Calculated properties

Formula; Symmetry; System; Functional; Remark; Result; measured
CuInS2; I-42d; on the lattice of CuInSe2; HSE; -; computed direct gap E_g,dir 0.877 eV; unstrained CuInS2 (chalcopyrite, I-42d): band gap 1.55 eV (single crystal, optical absorption)
Rh3Al; P4/mbm; -; WC+SOC; -; computed band gap 0.00 eV; -
Sc2YAl2N5; R3m; -; HSE; without LO-TO splitting; highest optical phonon frequency at Γ 737 cm^-1; -
Mn2AsPSe8; P-1; -; r²SCAN+rVV10; -; computed band gap 0.00 eV; -
ordered Sn0.5Ge0.5O; P4/nmm; -; rev-vdW-DF2; -; lowest optical phonon frequency at Γ (imaginary shown as negative) -192.5 cm^-1; -
rhombohedral nickel trifluoride; R-3c; -; rMS-RPBEl; -; maximum spin magnetic moment on a single atom 0.945 μ_B; -
BaMg2Pb3S6; C2/m; -; MACE-MPA-0+D3(BJ) (machine-learned potential); without LO-TO splitting; highest optical phonon frequency at Γ 271 cm^-1; -
In7PAs6; R3m; +1% strain applied along the [11-20] axis; HISS; -; computed band gap 0.86 eV; -
AgNiP; F-43m; -; LDA; -; cell volume per atom 14.2 Å3/atom; -
Tl6MoO12; R-3; -; GGA-PBEsol; -; "m_h* (harmonic average over directions) 3.196 m₀; Voigt–Reuss–Hill shear modulus 37.11 GPa; Hill Young's modulus E_H 101.8 GPa; single-crystal elastic constant C11 178.7 GPa; single-crystal elastic constant C12 109.3 GPa"; -
ScGe2InSe5; P3m1; on the lattice of ScGe2BiSe5; TASK; -; DOS near E_F (about ±0.2 eV) 0.246 states/eV per atom; -
Nb2Ni3Pt; C2; -; GGA-PBEsol; -; cell volume per atom 13.4 Å3/atom; -
trinickel aluminide (Ni3Al); Fm-3m; -; SevenNet-l3i5 (machine-learned potential); -; cell volume per atom 11.3 Å3/atom; -
Hf2Ti2C3; I4/mmm; -; AM05; doubtful: it includes the strain energy of another functional's geometry; formation enthalpy -0.76 eV per atom; -
LaWN3; P21/m; -; SCAN; -; computed direct gap E_g,dir 2.056 eV; LaWN3 (R3c): smallest direct gap 2.2 eV (powder)
Y3PdZn2; P-3m1; -; SOGGA; -; cell volume per atom 21.2 Å3/atom; -
BaCaCu2Zn2; P-3m1; on the lattice of BaCaAg2Zn2; HSE; without LO-TO splitting; highest optical phonon frequency at Γ 179 cm^-1; -
Hf3ZrNi2Ga6; R3m; -; GGA-PBEsol; -; formation enthalpy -0.55 eV per atom; -
Na2LaBiTeS3; Pm; +0.5% strain applied along the [001] axis; GGA-PBEsol; -; cell volume per atom 26.3 Å3/atom; -
ordered Ba0.5Sr0.5F; R-3m; +1.5% (0001) biaxial strain; BLYP; -; cell volume per atom 30.0 Å3/atom; -
Al2S2Se; Imm2; -; LDA; -; cell volume per atom 21.5 Å3/atom; -
NaAsTe2; R3m; -; AK13; -; computed direct gap E_g,dir 1.575 eV; -
TiNbMoIr; F-43m; -; SCAN; -; "DOS near E_F (about ±0.2 eV) 0.315 states/eV per atom; Fermi-surface average of v_F 4.480 10⁵ m/s"; -
ordered Si0.125Ge0.875; P-4m2; under an applied pressure of 2 GPa; HSE; -; relative change in volume ΔV/V_0 -2.457 %; -